r2SCAN meta-GGA gives IrPS (Pca21) a ΔEf of -0.89 eV/atom.
HSE06 hybrid DFT gives tetragonal PbAu2F8 (#89) a ΔEf of -1.47 eV/atom.
In the lab, BiBr3 (P21/c) shows a formation enthalpy of -276 kJ/mol (at 298 K). r2SCAN+D4 gives orthorhombic BiBr3 (#36) a ΔEf of -0.81 eV/atom.
r2SCAN meta-GGA predicts that PdAl2S4 (Fddd) has a ΔEf of -0.94 eV/atom.
r2SCAN+D4 predicts that triclinic NH4PCl4 (#2) has a ΔEf of -0.74 eV/atom.
DFT (PBE) gives orthorhombic KEuI3 (#63) a ΔEf of -1.58 eV/atom.
r2SCAN+rVV10 predicts that trigonal CuScHfS4 (#156) has a ΔEf of -1.59 eV/atom.
HSE06 hybrid DFT gives trigonal CaCd2P2 (#164) a ΔEf of -0.67 eV/atom.
r2SCAN meta-GGA predicts that cubic NaBaCd4 (#216) has a ΔEf of -0.24 eV/atom.
DFT (PBE) predicts that orthorhombic TaSe2 (#44) has a ΔEf of -0.60 eV/atom.
r2SCAN meta-GGA gives cubic TaReCoGe (#216) a ΔEf of -0.06 eV/atom.
In experiments on ZnSnP2 (I-42d), the formation enthalpy is -86.6 kJ/mol. r2SCAN meta-GGA predicts that chalcopyrite ZnSnP2 has a ΔEf of -0.28 eV/atom.
r2SCAN+U predicts that monoclinic Rb2LiNiF6 (#12) has a ΔEf of -2.67 eV/atom.
r2SCAN meta-GGA predicts that cubic MnCu4Sn (#216) has a ΔEf of -0.04 eV/atom.
r2SCAN+rVV10 predicts that trigonal Sn2GeTe3 (#164) has a ΔEf of -0.19 eV/atom.
DFT (PBEsol) predicts that tetragonal CsAg2Bi (#141) has a ΔEf of 0.03 eV/atom.
DFT (PBE) gives rhombohedral CrVO3 (#148) a ΔEf of -2.11 eV/atom.
Measurements on UO3 (P-1) find a formation enthalpy of -291 kcal/mol (ε, 298 K, solution calorimetry). r2SCAN+rVV10 gives triclinic UO3 (#2) a ΔEf of -3.17 eV/atom.
r2SCAN meta-GGA predicts that tetragonal MoTc2Ga2Ge4 (#139) (spin polarisation off) has a ΔEf of -0.20 eV/atom.
r2SCAN+rVV10 predicts that orthorhombic ordered K1.5Na0.5NiAs2 (#59) has a ΔEf of -0.52 eV/atom.
r2SCAN+D4 gives tetragonal Si2H6Se (#102) a ΔEf of -0.08 eV/atom.
In experiments on Ti6O11 (P-1), the formation enthalpy is -5248.1 kJ/mol (298 K). r2SCAN+U predicts that monoclinic Ti6O11 (#6) has a ΔEf of -3.19 eV/atom.
r2SCAN meta-GGA gives cubic ordered GdMg0.5Zn0.5 (#225) a ΔEf of -0.17 eV/atom.
DFT (PBE) gives CoBO3 (R-3c) a ΔEf of -1.61 eV/atom.